Calculated properties

- MgNi2 [Pnma]: PBEsol+SOC calculated band gap 0.00 eV
- Lu2InSi2 [Immm]: HSEsol+SOC density of states within about 0.2 eV of the Fermi level 0.369 states/eV per atom
- Fe4Mn3Ni [Pmmm]: PBEsol net magnetic moment 1.51 μB per atom
- B2 TiCo [Pm-3m]: SevenNet-0 (machine-learned potential) longitudinal speed of sound in a polycrystal 5.638 km/s, transverse speed of sound in a polycrystal 2.189 km/s, elastic Debye temperature 312.5 K [measured: Debye temperature 400 K (from elastic constants, quoted from Siethoff)]
- Cu2WO5 [C2/m]: r²SCAN density of states within about 0.4 eV of the Fermi level 0.249 states/eV per atom, spin polarisation near the Fermi level 6.62 %, largest spin moment on one atom 0.593 μB
- HfGe2SSe5 [Cm]: rev-vdW-DF2 volume 23.6 Å³ per atom
- CGa4Cl6O [R3m], under 1 GPa pressure: rVV10 volume 24.2 Å³ per atom
- Ge7SSe5Te [R3m]: PBEsol (remark: doubtful: it relaxed to a cell whose proportions differ from the given one's by over 8%) hole mass (harmonic mean over directions) 0.255 m_e
- TiPt5P [P4/mmm]: PBEsol+DMFT largest lasting moment of a d shell in the paramagnet 0.219 μB, largest instantaneous moment of a d shell 1.562 μB, mass enhancement of the quasiparticles 1.115
- YAu2Sn2 [P4/nmm], in the unit cell of YCu2Sn2: HSE06 density of states within about 0.2 eV of the Fermi level 0.287 states/eV per atom
- CoAu2Cu3Sn6 [P3m1]: AM05 (remark: doubtful: it includes the strain energy of another functional's geometry) formation energy -0.02 eV per atom
- GaAlPAs [Pmm2], at 6 GPa: M08-SO calculated band gap 3.48 eV
- ZrRuCoAl [F-43m], in the unit cell of ZrRuCoGa: HSE06 largest spin moment on one atom 0.001 μB
- Ca2NiZn2 [Immm]: PET-OMat-S (machine-learned potential) formation energy -0.24 eV per atom
- AuIn2 [Pnma], -3% biaxial strain in the (001) plane, other dimensions held: PBEsol density of states within about 0.4 eV of the Fermi level 0.360 states/eV per atom, energy relative to the unstrained cell 22.43 meV/atom, mean in-plane stress, positive in tension -5.631 GPa
- Fr5BrClI3 [P1], P1 order with 40% unlike pairs: PET-MAD-S 1.6 (machine-learned potential) highest zone-centre vibration of the computed cell 81.79 cm⁻¹, energy relative to the Cm order with 37% unlike pairs 0.330 meV/atom